Al4TiO8 [C2/m, #12] was studied in HSE06, where its calculated min. direct gap equals 4.28 eV, its mass density equals 3.58 g/cc and its E_hull (compound itself excluded from the hull) equals 18 meV atom⁻¹.
Within r²SCAN, Li12Pa3IrSe16 [P1, #1] is found to have a mean atomic volume of 21.4 A^3/atom.
The (311) facet of MgCo [Fd-3m, #227] was studied in r²SCAN, where its surface formation energy equals 1.42 J m-2.
The (115) facet of Fe10OF19 [Amm2, #38] was studied in r²SCAN+U+rVV10 (remark: may be polar), where its surface formation energy equals 0.82 J m-2.
ordered Cd0.8Zn0.2O [R3m, #160] was studied in r²SCANh, where its mean atomic volume equals 15.2 A^3/atom.
Within r²SCAN+U, MnSb2O6 [P-31m] is found to have a calculated band gap of 2.06 eV. As measured, MnSb2O6 (P321) has a band gap of 1.78 eV (nanostructure, photoacoustic spectroscopy).
Within r²SCAN+U, at the excited state's structure, TlLaP2S6 [P21/c] is found to have a depth of the Ce³⁺ 5d level below the conduction band minimum of 0.61 eV.
A neutral cadmium vacancy (V_Cd) in ordered Mg0.4Cd0.6Se [I-4m2, #119] (under cadmium-rich conditions) was studied in r²SCAN+rVV10, where its defect formation enthalpy ΔHf equals 4.05 eV.
trirutile MgSb2O6 (gap: G0W0, wavelength: 589, thickness: 500) was studied in an independent-particle absorption spectrum (r²SCAN, shifted to G0W0's gap), where its calculated absorption onset offset E_onset − Eg equals 0.76 eV, its n(589 nm) equals 1.88 and its Δn(589 nm) equals 0.079. When MgSb2O6 (P42/mnm) is measured, the refractive index is 1.885 (bystromite, at 589 nm).
Within r²SCAN+rVV10, MgAlBO4 [Pnma] is found to have a calculated min. direct gap of 7.34 eV.
Within G₀W₀@r²SCAN, YMoN3 [C2/c, #15] (start: r²SCAN) is found to have a lowest direct QP gap from one-shot GW starting from r2SCAN of 3.29 eV and an energy difference between the lowest direct and fundamental quasiparticle gaps (G₀W₀, r²SCAN starting point) of 0.16 eV.
Within r²SCAN, the (100) facet of ZrTaNi6 [Pmma, #51] (NM calculation) is found to have a work function of 4.65 eV.
Within r²SCAN+rVV10, the (100) surface of Tl2HgSnTe4 [I-42m] is found to have a surface formation energy of 0.32 J m-2.
Within r²SCAN, ThRhGa [P-62m] is found to have a bulk modulus K of 127 GPa.
Within r²SCAN, TiNiOs [P63/mmc, #194] is found to have a formation enthalpy of -0.46 eV per atom.
Within r²SCAN, AlSiS [R-3m, #166] is found to have an ε_elec from r2SCAN of 6.54.
ZnGa2Ge3Te2 [C2] was studied in HSE06, where its calculated min. direct gap equals 0.81 eV and its calculated band gap with SOC equals 0.61 eV.
The (110) facet of La4N3F [Cmmm, #65] was studied in r²SCAN+rVV10, where its surface formation energy equals 1.27 J m-2.
Bi2Sb2S3 [R-3m, #166] was studied in r²SCAN+rVV10, where its shear modulus G equals 20 GPa and its elastic modulus (E) equals 51 GPa.
The (110) facet of chalcopyrite CdSnP2 [I-42d, #122] was studied in r²SCAN+rVV10 (remark: about 0.5 eV less on a face of like energy), where its EA (semi-local DFT) equals 4.54 eV and its semilocal IP equals 5.36 eV. In experiments on CdSnP2 (chalcopyrite, I-42d), the electron affinity is 4.41 eV.
Ti6Nb17MoO36 [P1, #1] was studied in r²SCAN, where its formation enthalpy equals -2.76 eV per atom.
Within r²SCAN, ZnCr2O4 [Fd-3m, #227] is found to have a formation enthalpy of -2.28 eV per atom. Measurements on it find a formation enthalpy of -1554 kJ/mol (298 K).
The (10-12) facet of La2GdO3 [P-3m1, #164] was studied in PET-MAD, on structures that it relaxed and DFT didn't (remark: on (10−12), next to Gd and La), where its MLIP energy of adjacent coadsorbed H2 fragments (MLIP-relaxed structures) equals -1.33 eV.
CaRhSn2 [Cmcm] was studied in r²SCAN, where its net spin moment equals 0.00 μB/atom.
The (011) surface of CsGeTaS5 [P-1] was studied in r²SCAN (remark: on (011), next to Cs, S and Ta), where its energy barrier for dissociating gaseous H2 on the surface (r²SCAN) equals 1.734 eV and its r2SCAN transition-state energy for H2 dissociation equals 1.73 eV.
Within EOM-CCSD, sodalite-type Ca4Al6O12S [I-43m, #217] is found to have an average transition energy of the F-center absorption band at the EOM-CCSD level of 3.02 eV, an EOM-CCSD excitation energy of the lowest F-center sub-band of 3.017 eV and a F-centre absorption band splitting by equation-of-motion CCSD of 0.00 eV.
The (101) facet of ordered Cu2Se2.5S0.5 [Pmmn, #59] was studied in r²SCAN, where its work function equals 5.46 eV.
The (110) surface of MgSnP2 [I-42d] (sites: 2) was studied in the study of adsorption in the RPA (on RPBE's orbitals and r²SCAN's structures), where its adsorption energy of CO in the random phase approximation equals -0.14 eV.
A dilute Cl impurity in Zr2V2C3 [C2/m, #12] was studied in r²SCAN, where its E_sol(Cl_C) equals 0.24 eV, its enthalpy of solution of Cl substituting for C at the solubility limit equals 3.22 eV and its Cl_C defect relaxation volume ΔV_rel equals 9.4 Å3.
Within r²SCANh, Ga16Ge7CS8 [I-4, #82] is found to have a calculated band gap with SOC of 1.55 eV, a mass density of 4.65 g/cc and an E_hull (compound itself excluded from the hull) of 48 meV atom⁻¹.
The (001) surface of K3BN2 [P21/c] was studied in r²SCAN, where its surface formation energy equals 0.41 J m-2.
LaPdCuGa2 [P4/nmm, #129] was studied in r²SCAN, where its formation enthalpy equals -0.67 eV per atom.